| crystal | symmetry | system | theory | remark | theoretical band gap [eV] | experiment |
|---|---|---|---|---|---|---|
| AgCu(001) slab | P4/nmm | film 14.3 angstroms in thickness | LDA | - | 0.00 | - |
| Y4Hf3SnO14 | R-3m | - | PBE | - | 3.48 | - |
| HfSn3Te8 | - | two-dimensional (2D) nanosheet | HSE06 | - | 0.00 | - |
| Sc2Te3 | R-3m | - | LDA | doubtful: the gap is so narrow that the bands may be crossed or inverted | 0.09 | - |
| ZB AsGa(110) slab | - | film 10.0 angstroms in thickness | PBE | - | 0.75 | bulk AsGa (zincblende, F-43m): band gap = 1.42 eV (300 K, spectroscopic ellipsometry) |
| N2TaW(100) slab | Pmn2_1 | film 9.2 angstroms in thickness | r2SCAN | - | 0.00 | - |
| HgSr(110) slab | Pm-3m | film 5.7 angstroms in thickness | RPBE | - | 0.00 | - |
| BrCsF6(11-20) slab | R-3 | film 11.9 angstroms in thickness | HSE06@PBE | - | 5.18 | - |